| crystal | symmetry | system | method | result | experimental value |
|---|---|---|---|---|---|
| niobium vanadium nitride (NbVN2) | Pmm2, No. 25 | +1.5% biaxial strain in the (001) plane | DFT-r2SCAN | density of electronic states g(E) within roughly 0.2 eV on either side of the Fermi level 0.099 states/eV per atom; E_strain 9.875 meV atom⁻¹; average in-plane stress (tensile positive) 10.66 GPa | - |
| Sr2PtSO6 | I4/m, No. 87 | - | DFT-PBE | C13 79.88 GPa; C33 179.3 GPa; C44 14.40 GPa; ν_VRH 0.348 | - |
| Ti3Al5 intermetallic | Pmmm, No. 47 | -2% uniaxial strain along [100] | DFT-PBEsol | calculated Eg 0.00 eV | - |
| TiTaC2 | R3m | +2% biaxial strain in the (0001) plane | PET-MAD-S 1.6 (machine-learned potential) | E_strain 11.33 meV atom⁻¹; average in-plane stress (tensile positive) 6.512 GPa | - |
| LiSbO3 | R-3, No. 148 | - | DFT-PBEsol | ε(0) 10.4 | - |
| NiCoAl | F-43m | -2.25% biaxial strain in the (001) plane | DFT-PBE | calculated Eg 0.00 eV | - |
| ordered Hf0.25Zr0.75O2 | P-42m, No. 111 | -3% biaxial strain in the (110) plane, other dimensions held | DFT-PBEsol | E_strain 29.72 meV atom⁻¹; average in-plane stress (tensile positive) -14.95 GPa | - |
| hafnium zirconium titanium nitride (HfZrTiN3) | Imm2, No. 44 | +0.8% uniaxial strain along [100] | DFT-r2SCAN | a-axis length 3.185 Å; b 4.462 Å; c-axis lattice parameter 9.445 Å; mass density 8.897 g/cm3; average nearest-neighbor distance 2.211 Å; distance from zirconium to the closest atom in its first coordination shell 2.231 Å | - |
| Ge2ZrTiO8 | P2, No. 3 | +1.5% biaxial strain in the (001) plane | DFT-r2SCAN | E_strain 4.395 meV atom⁻¹; average in-plane stress (tensile positive) 4.159 GPa | - |
| ordered GaP0.25As0.75 | Amm2, No. 38 | - | HSEsol | calculated lowest direct band-gap energy E_dir 1.273 eV | GaP0.25As0.75 (alloy, F-43m): band gap = 1.72 eV (film, photoluminescence) |
| Mg2CdZn5O8 | R3m | +1.5% biaxial strain in the (0001) plane | DFT-PBE | V/N 13.1 Å^3/atom | - |
| ordered InP0.25Sb0.75 | Cm, No. 8 | +0.8% biaxial strain in the (010) plane | DFT-PBEsol | distance from indium to the furthest atom in its first coordination sphere 2.881 Å; perpendicular strain ε⊥ along the (010) normal -0.552 % | - |